First-principles data

At the DFT (PBE) level, Sn4Ge3 [C2/m] (at 8 GPa) shows an average volume per atom of 23 Å3/atom.
When VPO5 (Pnma) is measured, the volume is 11.87 Å³/atom (diffraction). According to LAK, VPO$_5$ [C2/c] has an average volume per atom of 11 Å3/atom.
At the DFT (PBEsol) level, GaB2N3 [Imm2] (-0.8% biaxial strain in the (001) plane) shows a lowest Γ-point phonon frequency excluding acoustic modes (imaginary reported as negative) of 276.0 1/cm, a ⟨ε$_∞$⟩ of 5.223 and a long-wavelength index of refraction (isotropic average) of 2.285.
In the lab, Al (Fm-3m) shows a melting point of 660 °C (99% purity). According to DFT (PBEsol), Al has a density of electronic states g(E) within roughly 0.2 eV on either side of the Fermi level of 0.384 states/eV per atom, a mean carrier speed at the Fermi energy of 14.91 10⁵ m/s and a melting point of 997.9 K.
According to HSE06 hybrid DFT, ScCu$_2$InO$_4$ [P$\bar{3}$m1] has a calculated electronic band gap of 2.0 eV.
At the PET-OMat-S (machine-learned potential) level, CoNi$_2$Fe$_2$ [R3m] shows a Hill-averaged shear modulus G$_H$ of 60.53 GPa, a modulus of elasticity (Hill average) of 161.7 GPa, a C$_{11}$ of 278.1 GPa, a C$_{12}$ of 130.4 GPa, a C$_{13}$ of 82.07 GPa and a C$_{33}$ of 333.7 GPa.
At the PET-MAD-S 1.6 (machine-learned potential) level, Pb4C3Ge [Amm2] shows a bulk modulus of 63 GPa.
At the vdW-DF-cx level, FeBi$_2$AlO$_6$ [C2/m] shows a density of electronic states g(E) within roughly 0.2 eV on either side of the Fermi level of 0.305 states/eV per atom, a near-E$_F$ spin polarization of -57.53 % and a highest spin magnetic moment among all atomic sites of 2.084 Bohr magnetons.
At the GFN1-xTB (tight binding) level, Ga$_2$AlAs$_3$ [I$\bar{4}$m2] (+3% biaxial strain in the (001) plane) shows an energy difference ΔE with respect to the unstrained lattice of 9.208 meV/atom and an average of the two in-plane principal stresses (tension taken as positive) of 2.018 GPa.
According to MACE-MPA-0 (machine-learned potential), La2TiBiO6 [P4/mmm] has a lowest Γ-point phonon frequency excluding acoustic modes (imaginary reported as negative) of -256.5 1/cm.
According to PET-OMat-S (machine-learned potential), rock-salt NbC [Fm-3m] (+1.5% biaxial strain in the (001) plane) has a lowest Γ-point phonon frequency excluding acoustic modes (imaginary reported as negative) of 431.8 1/cm.
According to r2SCAN meta-GGA, ordered Sc$_{0.25}$Al$_{0.75}$N [Cm] has an average volume per atom of 11 Å3/atom.